Computed values

N3Sr3V (space group Cmcm); DFT-r2SCAN; r2SCAN band gap without spin-orbit coupling 1.06 eV
Co2O4Sr (space group P21/m); DFT-r2SCAN; r2SCAN band gap without spin-orbit coupling 0.63 eV
barium hexafluoroarsenate (space group P1); DFT-r2SCAN; r2SCAN band gap without spin-orbit coupling 6.45 eV
CaCs3F9Sn2 (space group P-3m1); DFT-r2SCAN; r2SCAN band gap without spin-orbit coupling 3.43 eV
Cl2O2Sr3 (space group C2/m); DFT-r2SCAN; r2SCAN band gap without spin-orbit coupling 3.44 eV
Bi2MgO6Zr (space group R3); DFT-r2SCAN; r2SCAN band gap without spin-orbit coupling 3.55 eV
Ba2Cu2F2SeTe (space group P4mm); DFT-r2SCAN; r2SCAN band gap without spin-orbit coupling 1.48 eV
As3NaZn4 (space group R-3m); DFT-r2SCAN; r2SCAN band gap without spin-orbit coupling 0.40 eV
AlIn2O6Sc (space group R3); DFT-r2SCAN; r2SCAN band gap without spin-orbit coupling 3.27 eV
O6Pt3Sr (space group Cmmm); DFT-r2SCAN; r2SCAN band gap without spin-orbit coupling 0.12 eV
rubidium metavanadate (space group Pbcm); DFT-r2SCAN; r2SCAN band gap without spin-orbit coupling 3.45 eV; vs experimental value: band gap = 3.1 eV (powder, 295 K, diffuse reflectance)
CCsN4O2 (space group P-1); DFT-r2SCAN; r2SCAN band gap without spin-orbit coupling 1.66 eV
AsBrS (space group P21/c); DFT-r2SCAN; r2SCAN band gap without spin-orbit coupling 2.16 eV; vs experimental value: AsBrS (phase not stated): band gap = 2.5 eV (thermal gap from conductivity, conductivity versus temperature)
BaF6Zn2 (space group C2/m); DFT-r2SCAN; r2SCAN band gap without spin-orbit coupling 5.21 eV
C14H10Cl4 (space group P21); DFT-r2SCAN; r2SCAN band gap without spin-orbit coupling 3.96 eV
BeBrI (space group Ima2); DFT-r2SCAN; r2SCAN band gap without spin-orbit coupling 4.95 eV